Calculated properties

AM05 gives K8TiPbO8 (space group P1) an electron effective mass of 0.92 m₀.

EAM (force field) gives trigonal Fe-Co-Ni compound FeCoNi (space group P3m1, no. 156) an elastic stiffness coefficient c44 of 48.55 GPa, a Poisson's ratio (Voigt–Reuss–Hill average) of 0.341, a longitudinal wave velocity of the polycrystalline aggregate of 5.167 km/s, a transverse elastic wave velocity in the polycrystal of 2.537 km/s and a θD from elastic constants of 379.5 K. In the lab, FeCoNi (alloy, Fm-3m) shows a Poisson's ratio of 0.34 (isotropic average from single-crystal sound velocities).

DFT-PBEsol gives the (10-10) facet of hexagonal WN (tungsten nitride) (space group P63mc, no. 186) (10.0 Å thick film) a work function Φ of 4.89 eV. Experimentally, WN (phase not stated) has a work function of 5 eV (capacitor top electrode material).

PET-OMat-S (machine-learned potential) gives a neutral N vacancy in Mg2AlN2I (space group I-4m2) (30-atom cell, from the pure elements) an energy of formation of 2.82 eV.

DFT-PBEsol predicts that a neutral Hg-on-Cd antisite defect (Hg_Cd) in monoclinic CdHgZn2S4 (cadmium mercury zinc sulfide) (space group Cm, no. 8) (referenced to the elemental phases, 32 atoms per supercell, biaxial ε∥ = +1% in (10-10)) has an energy of formation of 0.91 eV.

HSE06@PBE gives the tetragonal ordered Cd0.5Zn0.5Te(110) surface (space group I-42d, no. 122) (6.7 Å thick film) a conduction band minimum below the vacuum level of 3.40 eV.

DFT-r2SCAN predicts that the (001) facet of orthorhombic CsI3 (cesium iodide) (space group Pnma, no. 62) (15.1 Å thick film) has a calculated energy gap of 2.17 eV. In experiments on bulk CsI3 (Pnma), the band gap is 1.79 eV (single crystal).

PBEsol+D3(BJ) gives the rhombohedral LuOF(0001) surface (space group R-3m, no. 166) (6.2 Å thick film) a conduction band minimum below the vacuum level of 1.78 eV.

DFT-r2SCAN gives a (110) film of RuNiAl2 (about 10 Å thick) a calculated energy gap of 0.00 eV.

vdW-DF-cx predicts that the (001) surface of MnP-type WP (space group Pnma) (9.3 Å film) has a work function Φ of 4.97 eV.

MACE-MPA-0 (machine-learned potential) predicts that rhombohedral TiAlO3 (titanium aluminum oxide) (space group R3c, no. 161) has an elastic stiffness coefficient c44 of 74.76 GPa.

DFT-r2SCAN predicts that the (100) facet of monoclinic PtPdSi (platinum palladium silicide) (space group C2/m, no. 12) (9.8 Å thick film) has an electronic DOS in a window of about ±0.2 eV centered on the Fermi energy of 0.308 states/eV per atom.

RPBE predicts that the rutile-type IrO2(110) surface (16.0 Å thick film) (remark: doubtful: it includes the strain energy of another functional's geometry) has a γ_surf of 1.28 J/m².

PET-MAD-S 1.6 (machine-learned potential) gives the cubic Lu-In compound LuIn3(111) surface (space group Pm-3m, no. 221) (7.8 Å thick film) a γ_surf of 0.83 J/m².

DFT-PBEsol gives the (100) facet of orthorhombic PdNiGe (palladium nickel germanide) (space group Pmn21, no. 31) (7.8 Å thick film) a nearest-neighbor distance averaged over all atoms of 2.406 Å, a slab thickness between the outermost nuclei of 6.291 Å and a shortest interatomic distance of 2.335 Å.

PET-OMAD-S (machine-learned potential) predicts that a neutral Zn-on-Cd antisite defect (Zn_Cd) in cubic ordered Cd0.25Zn0.75S (space group P-43m, no. 215) (32-atom cell, chemical potentials of the pure elements) has an energy of formation of -0.46 eV.